Computed values

hcp Ag, (0001) face, 11.7 Å film by PBE+D3(BJ) (remark: doubtful: the k-mesh, or the interpolation on it, may be too coarse) → WF 4.46 eV; vs measured: Ag (phase not stated): work function 4.1 eV (adjusted value, contact potential)
PdTa2S3Se3, two-dimensional (2D) nanosheet by PBEsol (remark: doubtful) → WF 5.38 eV
WRuO4, (010) film, about 14 Å thick ({110} on the underlying tetragonal axes), with S for the outermost O by r²SCAN+SOC (remark: doubtful) → WF 5.10 eV
Fe (Fm-3m), (001) surface, 13.6 Å film by PBE (remark: doubtful) → WF 4.36 eV; vs measured: Fe (Im-3m): work function 4.67 eV ((001) face)